Calculated properties

formula, symmetry, case, method, remark, result, experimental value
Sc2Zr2Ni4Si7, I4/mmm, -, DFT-PBE, -, formation energy from the elements -0.77 eV per atom, -
GaIn₃AsSb₃, "Pmm2, #25", "ε_[010] = -0.8%, uniaxial", PET-OMat-S (machine-learned potential), -, ΔE vs. the undeformed cell 0.396 meV/atom; uniaxial stress (tension positive) -0.476 GPa, -
GaInSc₂Se₆, "P-6m2, #187", -, TPSS, -, computed band-gap energy 0.00 eV, -
LT-PtTiGe, -, "ε_[001] = +2.4%, uniaxial", LAK, -, lowest optical phonon frequency at Γ (imaginary shown as negative) 194.9 cm-1, -
WMoSe4, Pmma, "+3% biaxial strain in the (100) plane, other dimensions held", HSE06@PBE, -, computed band-gap energy 1.19 eV, "Mo0.5W0.5Se2 (monolayer, P63/mmc): optical gap = 1.57 eV (monolayer, 300 K, photoluminescence)"
Ga₂Ge₄O₁₁, "P-1, #2", using the In₂Ge₄O₁₁ cell parameters, rev-vdW-DF2, -, computed band-gap energy 1.45 eV, -
MgLi, "P-6m2, #187", "(10-10) biaxial strain, ε = +1.5%", DFT-PBE, -, computed band-gap energy 0.00 eV, -
V2S3Se, -, sheet, DFT-r2SCAN, doubtful, CBM depth below vacuum 5.45 eV, -
YSc, "P-6m2, #187", -, MACE-MPA-0 (machine-learned potential), -, formation energy from the elements 0.05 eV per atom, -
LaRu2Si2, I4/mmm, -, PET-OMAD-S (machine-learned potential), -, V/N 17.4 A^3/atom, -
Ti4Co7Ge6, Im-3m, -, DFT-PBE, -, DOS within ~0.4 eV of EF 0.670 states/eV per atom, -
titanium(IV) selenide (TiSe₂), -, "ultrathin sheet, in-plane strain: -1.5%, biaxial", DFT-PBEsol, -, lowest optical phonon frequency at Γ (imaginary shown as negative) 136.7 cm-1, -